With DFT (r2SCAN), we obtain for Cs2RbBiF6 (#225) (+1.6% isotropic strain within the (001) plane) a density of 4.618 g/cm³, a mean distance to the nearest neighbour of 2.546 Å, a shortest distance from Cs to its first shell of neighbours of 3.495 Å, a longest distance from Cs to its first shell of neighbours of 3.529 Å and a strain normal to the (001) plane of -0.482 %.
With DFT (PBEsol), we obtain for RhCo (R-3m) a magnetic moment of 1.1 μB/atom.
With MACE-MPA-0 (machine-learned potential), we obtain for TiW (#65) (+0.8% isotropic strain within the (010) plane) an energy relative to the unstrained cell of 1.566 meV/atom and a mean in-plane stress, positive in tension of 1.925 GPa.
Calculations on Cu3Zn2Al5 (Cm) (+2.4% uniaxial strain along [001]) with DFT (PBEsol) yield a lattice constant a of 12.06 Å, a lattice constant b of 4.112 Å, a lattice constant c of 7.199 Å, a density of 5.185 g/cm³, a mean distance to the nearest neighbour of 2.483 Å and a shortest distance from Zn to its first shell of neighbours of 2.481 Å.
With DFT (PBEsol), we obtain for Fe2PF (#166) (remark: doubtful: the cell's symmetry or starting geometry may have kept it from a lower structure) a density of 5.621 g/cm³, a mean distance to the nearest neighbour of 2.224 Å, a lattice constant a of 3.320 Å, a lattice constant c of 15.01 Å and a mean distance from the Fe site to its 6 nearest neighbours of 2.301 Å.
Calculations on RbScHf2O6 (#38) with DFT (PBE) yield a calculated band gap of 3.4 eV.
Calculations on In5PSb4 (R3m) with DFT (PBE) yield a formation energy of -0.1 eV/atom.
With PET-OMat-S (machine-learned potential), we obtain for YSc4InN6 (#8) a shear modulus (Hill average) of 118.7 GPa, a Young's modulus (Hill average) of 291.7 GPa, a Poisson's ratio (Hill average) of 0.228, a longitudinal speed of sound in a polycrystal of 8.014 km/s, a transverse speed of sound in a polycrystal of 4.756 km/s and an elastic Debye temperature of 678.8 K.
With DFT (PBE), we obtain for Ho2Cr12As7 (#6) a volume of 15 Å³/atom.
With DFT (r2SCAN), we obtain for CsCl-type PdMg (Pm-3m) a density of states within about 0.2 eV of the Fermi level of 0.412 states/eV per atom, a mean Fermi velocity of 6.392 10⁵ m/s and a melting point of 1682 K.
Calculations on Ga3AlN3P (#156) (strained +1.5% in shear between [11-20] and [1-100]) with PBE+D3 yield a density of states within about 0.4 eV of the Fermi level of 0.059 states/eV per atom.
Calculations on ScInGeO (#166) with DFT (PBEsol) yield a density of states within about 0.2 eV of the Fermi level of 0.335 states/eV per atom.
With PBE+D3, we obtain for a freestanding sheet of bismuth telluride chloride (uniaxial Δa/a_0 = +0.8%, with a the shortest lattice vector) a lowest optical phonon at the zone centre (negative if imaginary) of 95.88 cm⁻¹.
Calculations on Sr2ScTaO6 (P4/mmm) with SevenNet-l3i5+D3(BJ) (machine-learned potential) (remark: without LO-TO splitting) yield a highest zone-center phonon of 791 cm-1.
Calculations on a freestanding sheet of HfZrN2Br2 with SevenNet-l3i5 (machine-learned potential) yield a mean in-plane Young's modulus of the sheet of 108.5 N/m.
Calculations on Sn2GeSiTe8 (#47) with DFT (PBE) yield a volume of 33 Å³/atom.
Calculations on YMnCo (#74) (-2% isotropic strain within the (001) plane) with DFT (PBEsol) yield a density of states within about 0.2 eV of the Fermi level of 1.126 states/eV per atom, a spin polarisation near the Fermi level of -14.37 %, a largest spin moment on one atom of 2.034 μB, an energy relative to the unstrained cell of 5.564 meV/atom and a mean in-plane stress, positive in tension of -2.821 GPa.
Calculations on rock-salt YSb (Fm-3m) with DFT-LDA yield a volume of 28 Å³/atom. When it is measured, the volume is 29.28 Å³/atom (diffraction).
With PET-MAD-S 1.6 (machine-learned potential), we obtain for In2Ga3N5 (#160) a formation energy of -0.4 eV/atom.
With DFT (PBE), we obtain for a sheet of CuAlPBr (+1% biaxial strain in its plane) a density of states within about 0.2 eV of the Fermi level of 0.515 states/eV per atom, an energy relative to the unstrained cell of 1.165 meV/atom and a mean in-plane stress, positive in tension of 0.627 N/m.
With SevenNet-l3i5 (machine-learned potential), we obtain for ZrAl (#123) a volume of 19 Å³/atom.
With PET-OMat-S (machine-learned potential), we obtain for Fe2CoPt (#10) a lowest optical phonon at the zone centre (negative if imaginary) of 77.74 cm⁻¹.
With PBE+D3(BJ), we obtain for Re3S4Cl (#2) (+3% isotropic strain within the (001) plane) a volume of 21 Å³/atom.
With DFT (PBEsol), we obtain for CsAgF3 (I4/mcm) (+0.8% biaxial strain in the (001) plane) a volume of 17 Å³/atom. As measured, unstrained CsAgF3 (I4/mcm) has a volume of 17.94 Å³/atom (diffraction).
Calculations on V12AlSn3 (#47) (external pressure of 5 GPa) with DFT (r2SCAN) (remark: doubtful) yield a density of states within about 0.4 eV of the Fermi level of 1.131 states/eV per atom.
Calculations on SiSn (#51) (-2.4% isotropic strain within the (001) plane) with SCAN yield an energy relative to the unstrained cell of 10.43 meV/atom and a mean in-plane stress, positive in tension of -2.869 GPa.
With DFT-LDA, we obtain for Zn3HgSTe3 (#25) a shear modulus (Hill average) of 23.88 GPa and a Young's modulus (Hill average) of 62.95 GPa.
With DFT (r2SCAN), we obtain for SrSiSb (#146) a density of states within about 0.4 eV of the Fermi level of 0.414 states/eV per atom.
Calculations on copper aluminate (#227) with PBEsol+D3(BJ) (remark: doubtful: it includes the strain energy of another functional's geometry) yield a formation energy of -2.3 eV/atom. Experiment gives it a formation enthalpy of -1824 kJ/mol (powder, DSC of the reaction with CO).
Calculations on Na3Cl2Br (#71) with PET-OMat-S+D3(BJ) (machine-learned potential) (remark: without LO-TO splitting) yield a highest zone-center phonon of 200 cm-1.
Calculations on HfVSe4 (#65) (+3% uniaxial strain parallel to [100]) with hybrid DFT (HSE06) (remark: doubtful: the run may have ended in a false, metastable or unconverged electronic or spin state) yield a magnetic moment of 0.2 μB/atom.
Calculations on YScNb2O8 (P1) (-0.5% uniaxial strain along [010]) with AM05 yield a calculated band gap of 2.7 eV.